Computed values

DFT (PBE) run on Li2CoCl4 (space group Cmmm), -4.5% biaxial strain in the (001) plane finished: total magnetic moment per atom = 0.4 μ_B/atom; vs observed: unstrained Li2CoCl4 (Cmmm): saturation moment per atom 0.34 μB (powder, in a saturating field, 2.5 K, SQUID magnetisation at 70 kOe)
WC run on MnFe (space group Pm-3m), -3% uniaxial strain along [111] finished: total magnetic moment per atom = 1.5 μ_B/atom
r2SCAN meta-GGA run on rhombohedral Ni3SeO6 (space group R3), +1% biaxial strain parallel to (10-10) (remark: not the ground state) finished: total magnetic moment per atom = 0.6 μ_B/atom
LAK run on tetragonal BaMnZn2 (space group P4/mmm), ferromagnetic finished: total magnetic moment per atom = 1.0 μ_B/atom
PBE+U run on tetragonal BaY2MnO5 (space group I4/mcm) finished: total magnetic moment per atom = 0.0 μ_B/atom
HSEsol run on cubic perovskite KMnF3 finished: total magnetic moment per atom = 0.0 μ_B/atom
HSE06 hybrid DFT run on tetragonal Sr2TiRuO6 (space group P4/mmm), at 4.5 GPa finished: total magnetic moment per atom = 0.2 μ_B/atom
DFT (PBEsol) run on cubic Cs2TlMnF6 (space group Fm-3m) finished: total magnetic moment per atom = 0.4 μ_B/atom
DFT (PBE) run on hexagonal Fe2Cu2InAl (space group P-6m2), at 2.5 GPa finished: total magnetic moment per atom = 0.7 μ_B/atom
DFT (PBEsol) run on rhombohedral Pd2Co3 (space group R-3m), +0.8% biaxial strain parallel to (001) finished: total magnetic moment per atom = 1.2 μ_B/atom
optB88-vdW run on tetragonal PtMn (space group P4/mmm), (110) biaxial strain, ε∥ = +1%, ε⊥ = 0 (remark: not the ground state) finished: total magnetic moment per atom = 2.2 μ_B/atom
r2SCAN meta-GGA run on orthorhombic Fe2CoPt (space group Pmmm) finished: total magnetic moment per atom = 2.0 μ_B/atom
LAK run on Fe2PtNi (space group Cmmm), -3% uniaxial strain along [001] finished: total magnetic moment per atom = 1.7 μ_B/atom
DFT (PBE) run on EuAgAs (space group P63/mmc) finished: total magnetic moment per atom = 2.3 μ_B/atom; vs observed: saturation moment per atom 2.217 μB (single crystal, in a saturating field, in the basal plane, 2 K, dc magnetization at 9 T)
PBE+U run on orthorhombic Rb2CuVO4 (space group Cmc21) finished: total magnetic moment per atom = 0.0 μ_B/atom
DFT (PBE) run on hexagonal ordered CrP0.5As0.5 (space group P-6m2), at 3 GPa finished: total magnetic moment per atom = 1.0 μ_B/atom
PBE+U run on orthorhombic BaLu2V2O7 (space group Imm2) finished: total magnetic moment per atom = 0.3 μ_B/atom
DFT (PBEsol) run on Cr2GaAs (space group P21), +2.25% shear strain between [100] and [010] finished: total magnetic moment per atom = 0.3 μ_B/atom
HSEsol run on spinel ZnCr2Se4 finished: total magnetic moment per atom = 0.9 μ_B/atom; vs observed: saturation moment per atom 0.8571 μB (spinel, 2 K, magnetisation)
rSCAN run on Ruddlesden–Popper K2NiF4 (remark: not the ground state) finished: total magnetic moment per atom = 0.3 μ_B/atom
DFT-LDA run on Ca2LaRuO6 (space group R-3) finished: total magnetic moment per atom = 0.3 μ_B/atom
r2SCAN meta-GGA run on monoclinic BaMnNiF7 (space group C2) finished: total magnetic moment per atom = 0.2 μ_B/atom
DFT (PBE) run on tetragonal Fe9PtNi2 (space group P4/mmm), at 10 GPa finished: total magnetic moment per atom = 1.6 μ_B/atom
r2SCAN meta-GGA run on orthorhombic Cd3MnS4 (space group Pmm2) finished: total magnetic moment per atom = 0.0 μ_B/atom
DFT-LDA run on B2 NiMn finished: total magnetic moment per atom = 2.1 μ_B/atom
DFT-LDA run on monoclinic MnPS3 (space group C2/m), +2% biaxial strain parallel to (001) finished: total magnetic moment per atom = 0.0 μ_B/atom
PBEsol+U run on Pb2TiRuO6 (space group Pmm2) finished: total magnetic moment per atom = 0.1 μ_B/atom
DFT (PBEsol) run on orthorhombic CoAgCu2 (space group Pmm2), +1.6% uniaxial strain parallel to [001] finished: total magnetic moment per atom = 0.4 μ_B/atom
DFT-LDA run on rhombohedral LaNdH6 (space group R-3m) finished: total magnetic moment per atom = 0.4 μ_B/atom
HSEsol run on rhombohedral VCr2AlO6 (space group R3), -2% biaxial strain parallel to (0001) (remark: not the ground state) finished: total magnetic moment per atom = 0.8 μ_B/atom
r2SCAN meta-GGA run on half-Heusler MnPdSb finished: total magnetic moment per atom = 1.4 μ_B/atom; vs observed: net moment 1.32 μB/atom
DFT (PBE) run on tetragonal Hf2CrMoN4 (space group P4mm) (remark: not the ground state) finished: total magnetic moment per atom = 0.4 μ_B/atom